Simulation summary

Compound  Space group  Case  experiment  Method  Remark  Result
SrPtGa$_{3}$  I4mm, #107  -  -  vdW-DF2  -  electronic DOS in a window of about ±0.2 eV centered on the Fermi energy 0.501 states/eV per atom
Mg$_{2}$In  Pmmn, #59  -  -  r2SCAN+rVV10  -  electronic DOS in a window of about ±0.2 eV centered on the Fermi energy 0.335 states/eV per atom
TaNb$_{2}$SiC$_{4}$  P3m1, #156  -  -  r2SCAN+rVV10  -  electronic DOS in a window of about ±0.2 eV centered on the Fermi energy 0.469 states/eV per atom
AlB$_{4}$As$_{5}$  R3m, #160  -  -  WC  -  electronic DOS in a window of about ±0.2 eV centered on the Fermi energy 0.064 states/eV per atom
NbPt  Pmma, #51  -1.6% uniaxial strain along [001]  -  HSE06  -  electronic DOS in a window of about ±0.2 eV centered on the Fermi energy 0.600 states/eV per atom; Fermi-surface average of v$_{F}$ 5.115 10⁵ m/s; E$_{strained}$ − E$_{unstrained}$ 4.472 meV atom⁻¹; uniaxial stress σ (positive in tension) -5.847 GPa
Ta$_{4}$WV  P4/mmm, #123  -  -  LDA  -  electronic DOS in a window of about ±0.2 eV centered on the Fermi energy 1.233 states/eV per atom
SrAuSn  P63/mmc  on the lattice of BaAuSn  -  LDA  -  electronic DOS in a window of about ±0.2 eV centered on the Fermi energy 0.846 states/eV per atom
Co$_{3}$InAl$_{2}$  P4/mmm, #123  -  -  PBEsol+SOC  -  electronic DOS in a window of about ±0.2 eV centered on the Fermi energy 0.497 states/eV per atom
V$_{6}$N  P-31m, #162  -  -  PBEsol  -  electronic DOS in a window of about ±0.2 eV centered on the Fermi energy 1.349 states/eV per atom
Ag$_{2}$NiAl$_{3}$  P4/mmm, #123  on the lattice of Rh2NiAl3  -  HSE06  -  electronic DOS in a window of about ±0.2 eV centered on the Fermi energy 0.136 states/eV per atom
Rh3Al  Pm-3m  on the lattice of Rh3Ga  -  PBEsol  -  electronic DOS in a window of about ±0.2 eV centered on the Fermi energy 0.966 states/eV per atom; Fermi-surface average of v$_{F}$ 3.247 10⁵ m/s; polarization-averaged intraband plasma energy 5.295 eV; ⟨ρλ⟩ (orientational average) 7.258 10⁻¹⁶ Ω m²
bcc V  -  started as bcc  -  LDA  -  electronic DOS in a window of about ±0.2 eV centered on the Fermi energy 1.697 states/eV per atom; Fermi-surface average of v$_{F}$ 4.207 10⁵ m/s
Ti$_{2}$TaSn  Cmcm, #63  -  -  rev-vdW-DF2  -  electronic DOS in a window of about ±0.2 eV centered on the Fermi energy 0.890 states/eV per atom
LiYTe2  P4/mmm  -  -  LDA+SOC  -  electronic DOS in a window of about ±0.2 eV centered on the Fermi energy 0.174 states/eV per atom; Fermi-surface average of v$_{F}$ 2.752 10⁵ m/s
Cu$_{3}$Ni  Fm-3m, #225  -  -  MS2  -  electronic DOS in a window of about ±0.2 eV centered on the Fermi energy 0.426 states/eV per atom; Fermi-surface average of v$_{F}$ 5.848 10⁵ m/s
Sc$_{3}$CoAl$_{3}$Ga$_{2}$  P-62m, #189  -  -  r²SCAN  -  electronic DOS in a window of about ±0.2 eV centered on the Fermi energy 0.371 states/eV per atom
Al$_{2}$NP  P-4m2, #115  -  -  PBEsol  doubtful: the average over energy may be far from the value at the Fermi level itself, and can even change the other way  electronic DOS in a window of about ±0.2 eV centered on the Fermi energy 0.141 states/eV per atom
HfZrMoN2  R3m  -  -  PBEsol  -  electronic DOS in a window of about ±0.2 eV centered on the Fermi energy 0.453 states/eV per atom; G$_{VRH}$ 110.5 GPa; Hill-averaged Young's modulus 289.0 GPa; elastic constant C$_{11}$ 434.1 GPa; elastic constant C$_{12}$ 117.2 GPa; elastic constant C$_{13}$ 185.8 GPa
Hf$_{4}$IrAu  P4/mmm, #123  -  -  WC  -  electronic DOS in a window of about ±0.2 eV centered on the Fermi energy 0.504 states/eV per atom
Zn$_{2}$Cu$_{3}$Ge  R-3m, #166  -  -  HSE06  -  electronic DOS in a window of about ±0.2 eV centered on the Fermi energy 0.244 states/eV per atom
Y$_{2}$PtP  Amm2, #38  -  -  LDA (VWN)  -  electronic DOS in a window of about ±0.2 eV centered on the Fermi energy 0.483 states/eV per atom; Fermi-surface average of v$_{F}$ 4.005 10⁵ m/s
Nb4N5  I4/m  +1.5% uniaxial strain along [100], other dimensions held  -  r2SCAN+SOC  -  electronic DOS in a window of about ±0.2 eV centered on the Fermi energy 0.216 states/eV per atom
NaNiO$_{2}$  P2$_{1}$/c, #14  +3% shear strain between [100] and [010]  unstrained NaNiO2 (monoclinic Jahn-Teller distorted layered structure, C2/m): ordered moment = 1 μB (powder, for Ni, neutron diffraction)  PBEsol  -  electronic DOS in a window of about ±0.2 eV centered on the Fermi energy 0.199 states/eV per atom; spin polarization P close to the Fermi level 94.75 %; largest on-site spin moment 0.722 μ_B; E$_{strained}$ − E$_{unstrained}$ 1.505 meV atom⁻¹; shear stress 1.644 GPa
SrAg$_{2}$Al  R-3m, #166  -  -  HSE12s  -  electronic DOS in a window of about ±0.2 eV centered on the Fermi energy 0.446 states/eV per atom; Fermi-surface average of v$_{F}$ 7.771 10⁵ m/s
AuPd$_{2}$  Immm, #71  -  -  LDA  -  electronic DOS in a window of about ±0.2 eV centered on the Fermi energy 1.457 states/eV per atom; Fermi-surface average of v$_{F}$ 2.839 10⁵ m/s
V$_{2}$ZnN  R-3m, #166  -  -  HSE06  -  electronic DOS in a window of about ±0.2 eV centered on the Fermi energy 0.411 states/eV per atom; Fermi-surface average of v$_{F}$ 4.466 10⁵ m/s
BaSr$_{2}$SnC  P4/mmm, #123  -  -  r²SCAN  -  electronic DOS in a window of about ±0.2 eV centered on the Fermi energy 0.971 states/eV per atom; polarization-averaged intraband plasma energy 3.739 eV; Drude ħω_p (ab-plane component) 1.959 eV; intraband plasma frequency ω$_{p}$ (E ∥ c) 5.854 eV; ⟨ρλ⟩ (orientational average) 19.60 10⁻¹⁶ Ω m²; in-plane ρ$_{0}$ × λ (⊥ c) 42.42 10⁻¹⁶ Ω m²
rock-salt TaC  -  -  -  LDA (VWN)  -  electronic DOS in a window of about ±0.2 eV centered on the Fermi energy 0.318 states/eV per atom; Fermi-surface average of v$_{F}$ 9.361 10⁵ m/s
MoFe2Al  Fm-3m  -  -  MS2  not the ground state  electronic DOS in a window of about ±0.2 eV centered on the Fermi energy 0.868 states/eV per atom; Fermi-surface average of v$_{F}$ 1.772 10⁵ m/s; spin polarization P close to the Fermi level 89.76 %; largest on-site spin moment 0.548 μ_B
TiPdSn  P6$_{3}$/mmc, #194  -  -  HSE06  -  electronic DOS in a window of about ±0.2 eV centered on the Fermi energy 0.660 states/eV per atom
RuCoPbO$_{6}$  P312, #149  at 8 GPa  -  optB88-vdW  -  electronic DOS in a window of about ±0.2 eV centered on the Fermi energy 0.529 states/eV per atom; spin polarization P close to the Fermi level 15.66 %; largest on-site spin moment 0.458 μ_B
Al$_{3}$BN$_{2}$P$_{2}$  P3m1, #156  -  -  r2SCAN+D3(BJ)  -  electronic DOS in a window of about ±0.2 eV centered on the Fermi energy 0.035 states/eV per atom